First-principles data

C1 Se1 Ti1 Zn1 (R3m), on the lattice of ZnTiCS
functional: PBE
calculated bandgap energy: 0.3 eV

Hf2 Rh1 (I4/mcm), +2% biaxial strain in the (100) plane, other dimensions held
functional: PBEsol
calculated bandgap energy: 0.0 eV
expt.: unstrained Hf2 Rh1 (Ti2Ni type, Fd-3m): band gap 0 eV (a metal, no gap)

CdZn3O4 (Cm), +2.25% biaxial strain in the (001) plane
functional: HSE06@PBE
calculated bandgap energy: 1.8 eV
expt.: CdZn3O4 (alloy, P63mc): band gap 2.46 eV (film, near-band-edge luminescence)

Ta1 Ti2 (P3m1)
functional: PBEsol
cell volume per atom: 17 Å3/atom

B4 Mn3 O12 Sc1 (R32)
functional: PBE+U
a-axis length: 9.568 Å
c: 7.674 Å

Co2ZrTi2 (I4/mmm)
functional: MACE-MPA-0 (machine-learned potential)
remark: doubtful: it relaxed to a cell whose proportions differ from the given one's by over 8%; without LO-TO splitting
highest-frequency Γ mode without LO–TO splitting: 284 cm⁻¹

C3 Sn1 (P-4m2)
functional: GW (G0W0@PBE)
calculated lowest direct bandgap: 1.207 eV

ordered Sn0.25Ge0.5Si0.25O2 (Imm2), at 8 GPa
functional: LDA
electron band mass: 0.30 m_e

Cd1 Pb1 Se2 (P3m1)
functional: HSE06@PBE
calculated lowest direct bandgap: 1.648 eV

As6 Ca5 Ga2 (Pbam)
functional: PET-OMAD-S (machine-learned potential)
ΔEf: -1.0 eV per atom

Nb1 Sn2 (Fddd), +2.4% uniaxial strain along [001], other dimensions held
functional: vdW-DF2
density of states within about 0.4 eV of the Fermi energy: 0.547 states/eV per atom

Ge1 W1 (Pmma)
functional: PBE
density of states within about 0.2 eV of the Fermi energy: 0.929 states/eV per atom

Al6 As1 P5 (P-4m2), at 4 GPa
functional: r²SCAN+D3(BJ)
cell volume per atom: 20 Å3/atom

scandium orthoaluminate (P3m1), at 10 GPa
functional: SevenNet-0 (machine-learned potential)
cell volume per atom: 10 Å3/atom
expt.: ScAlO3 (Pnma) at ambient pressure: volume 9.30 Å³/atom (293 K, diffraction)

NiAs-type manganese monotelluride, -4.5% uniaxial strain along [0001], other dimensions held
functional: PBE
mean Fermi speed: 2.952 10⁵ m/s
maximum local spin moment: 3.876 μ_B
E_strained − E_unstrained: 11.55 meV atom⁻¹
σ_uniaxial (tensile > 0): -3.270 GPa
expt.: unstrained MnTe (NiAs type, P63/mmc): ordered moment 5 μB (for Mn)

ordered In0.5Ga0.5As0.25Sb0.75 (Imm2), at 0.5 GPa
functional: TPSS
calculated bandgap energy: 0.0 eV

Nb1 Si4 Ti1 (F222), +1.5% uniaxial strain along [001]
functional: PBE
calculated bandgap energy: 0.0 eV

CaZnO2 (P-4m2), +1.5% biaxial strain in the (001) plane
functional: PBE0@PBE
calculated bandgap energy: 3.3 eV

VCl2 (C2/m), -2% biaxial strain in the (001) plane
functional: PBE+D3(BJ)
remark: doubtful
electron band mass: 1.55 m_e

Ag3 As1 Se3 (R3c)
functional: r2SCAN
ΔEf: -0.1 eV per atom
expt.: formation enthalpy -101.8 kJ/mol (powder, 298 K, EMF with solid electrolyte)

Li2La2Ti3O10 (I4/mmm), at 4 GPa
functional: PBE
calculated bandgap energy: 2.1 eV
expt.: Li2La2Ti3O10 (I4/mmm) at ambient pressure: band gap 3.64 eV (powder)

L12 Ag3In
functional: revPBE
cell volume per atom: 20 Å3/atom
expt.: volume 17.79 Å³/atom (diffraction)

Cr2 Fe1 S2 Se2 (C2/m), +1.6% biaxial strain in the (001) plane, other dimensions held
functional: PBE
⟨dNN⟩: 2.462 Å
smallest first-neighbour distance of selenium: 2.489 Å
maximum distance from Se to its first-shell neighbors: 2.546 Å

Pt (Fm-3m)
functional: GFN1-xTB (tight binding)
cell volume per atom: 17 Å3/atom
expt.: volume 15.08 Å³/atom (diffraction)